Simulation summary

Formula  Symmetry  System  Theory  Calculated band gap [eV]  experiment
ordered Cd0.5Zn0.5Cl2  C2/m  -  HSE06@PBE  5.04  -
In2AlP2Sb  Imm2  (100) surface plane, film thickness 10.5 Å  PBE0@PBE  1.95  -
Nb4S3Se2Te3  Pm  -  rev-vdW-DF2  0.00  -
Ga6P5As  C2  (100) surface plane, film thickness 17.6 Å  PBEsol  0.98  -
NbTe4  P4/mcc  -  HSE06  0.00  band gap 0 eV (metallic, no gap)
SnGeSb2Te5  Cm  (010) surface plane, film thickness 6.1 Å  HSE06  0.77  -
corundum-type In2S3  -  (0001) surface plane, film thickness 8.9 Å  LDA  1.61  bulk In2S3 (I41/amd): band gap 2.12 eV (powder, optical characterisation)
TiSnS4  C2/m  sheet, 3 layers  LDA  0.00  -
CdCl2  R-3m  sheet, 2 layers  HSE06@PBE  5.03  bulk CdCl2 (R-3m): band gap 6.4 eV (single crystal, near-normal-incidence reflectance)
Ga2O3  -  (0001) thin film, ~9 Å thick  GLLB-SC  5.40  -
InGaN2  Cm  (010) surface, 8.4 Å film  PBEsol  0.79  In0.5Ga0.5N (alloy, wurtzite, P63mc): band gap 1.75 eV (film, 295 K, optical absorption)
vacancy-ordered double perovskite Rb2SnBr6  Fm-3m  (111) surface, 12.3 Å film  HSE06@PBE  2.57  -
ordered ScIn0.5Ga0.5O3  R3  -  PBE  3.40  -
B1 CaS  -  (001) surface plane, film thickness 5.6 Å  HSE06  3.79  bulk CaS (NaCl type, Fm-3m): band gap 4.43 eV (single crystal, 2 K, indirect, X conduction band to Gamma valence band)
RuGe  Pm-3m  (110) surface plane, film thickness 8.6 Å  HSE06  0.00  bulk RuGe (B20 cubic, P213): band gap 0.15 eV (ceramic, electrical resistivity)
WReB  Fmmm  (110) surface plane, film thickness 8.1 Å  PBE  0.00  -